| compound | symmetry | case | method | remark | result | lab value |
|---|---|---|---|---|---|---|
| ordered Sn₀.₆₂₅Si₀.₃₇₅ | P3m1, trigonal | - | GFN1-xTB (tight binding) | - | bulk modulus K 47 GPa | - |
| La₂Rh₂In | P4/mbm, tetragonal | in the La₂Rh₂Cd lattice | rSCAN | - | density of states within about 0.2 eV of the Fermi energy 0.520 states/eV per atom | - |
| HgMnSSe | Cm, monoclinic | - | PBEsol | - | minimum distance from Mn to its nearest neighbors 2.331 angstrom; first-shell Mn bond distance (max.) 2.505 angstrom | - |
| 1T-germanium disulphide | - | - | GW (G₀W₀@PBE) | - | calculated smallest direct gap 1.907 eV | - |
| Bi4Sb | I4/mmm | - | r2SCAN | doubtful: it includes the strain energy of another functional's geometry | E_form 0.25 eV atom⁻¹ | - |
| HfZr5Au2Ag | Fmm2 | +4.5% biaxial strain in the (001) plane | r2SCAN | - | unit-cell parameter a 4.839 angstrom; lattice parameter b 14.49 angstrom; c lattice constant 11.06 angstrom; crystal density 9.733 g cm⁻³; nearest-neighbor distance averaged over all atoms 2.956 angstrom; minimum distance from Ag to its nearest neighbors 2.972 angstrom | - |
| HfGeO4 | I41/a | +3% biaxial strain in the (001) plane | HSE06@PBE | - | calculated smallest direct gap 5.646 eV | - |
| Ba₃ZrTi₂O₉ | Amm2, orthorhombic | - | PBE | - | hole effective mass mh* harmonically averaged over directions 1.481 m_e | - |
| MnNi₃F₈ | P2/m, monoclinic | -1.6% (001) biaxial strain | PET-OMat-S (machine-learned potential) | - | atomic volume 11.9 Å³/atom | - |
| Co₂FeAl | Fm3̄m, cubic | [001] axis strained uniaxially by +0.5% | PBE | doubtful | density of states within about 0.2 eV of the Fermi energy 0.254 states/eV per atom; spin polarization around the Fermi energy 71.30 % | - |
| ordered IrGe₀.₂₅Si₀.₇₅ | Pm, monoclinic | - | PBE | - | atomic volume 14.8 Å³/atom | - |
| CaHgBiF | P4/nmm, tetragonal | - | BLYP | - | density of states within about 0.2 eV of the Fermi energy 0.204 states/eV per atom | - |
| ordered NiGe₀.₅Si₀.₅ | Pmc2₁, orthorhombic | - | PBE | - | density of states within about 0.2 eV of the Fermi energy 0.308 states/eV per atom | - |
| NaNbO3 | R3m | - | MACE-MPA-0 (machine-learned potential) | - | atomic volume 13.1 Å³/atom | NaNbO3 (Pbcm): volume = 11.88 Å³/atom (diffraction) |
| Sc₂Co₂₁B₆ | Fm3̄m, cubic | - | PBE | - | atomic volume 10.1 Å³/atom | - |
| CoNi₃Cu₈ | Pm3̄m, cubic | - | PBEsol | - | magnetization M 0.13 Bohr magnetons per atom | - |
| rutile tin(IV) oxide | P4₂/mnm, tetragonal | -2% (110) biaxial strain | LDA | without LO-TO splitting | highest-frequency Γ mode without LO–TO splitting 793 1/cm | unstrained SnO2 (rutile, P42/mnm): highest zone-centre phonon = 779.5 cm⁻¹ (powder, 80 K, Raman spectroscopy) |
| Tl₂CdGeTe₄ | I4̄2m, tetragonal | [001] axis strained uniaxially by -1% | PBE | without LO-TO splitting | highest-frequency Γ mode without LO–TO splitting 206 1/cm | - |
| WC-type molybdenum mononitride | P6̄m2, hexagonal | - | WC | - | density of states within about 0.2 eV of the Fermi energy 0.556 states/eV per atom; average vF 6.171 10⁵ m/s | - |
| ordered Ta₀.₂₅Nb₀.₇₅Se₂ | P2/m, monoclinic | - | SevenNet-0 (machine-learned potential) | - | GH 35.50 GPa; Young's modulus (Voigt–Reuss–Hill average) 84.55 GPa; VRH Poisson's ratio 0.191; longitudinal acoustic velocity (polycrystalline average) 3.803 km/s; S-wave velocity of the polycrystalline material 2.351 km/s; Debye temperature from elastic constants 269.5 K | - |
| C54 titanium disilicide | - | -1% (001) biaxial strain | WC | - | density of states within about 0.2 eV of the Fermi energy 0.355 states/eV per atom | - |
| YLuAl2O6 | P-3m1 | - | PBEsol | - | E_form -3.35 eV atom⁻¹ | - |
| ZrBrCl | P4/nmm | - | PBE | - | atomic volume 23.2 Å³/atom | - |
| HfTi₃CN | Amm2, orthorhombic | - | PBEsol | - | first-shell C bond distance (max.) 2.236 angstrom | - |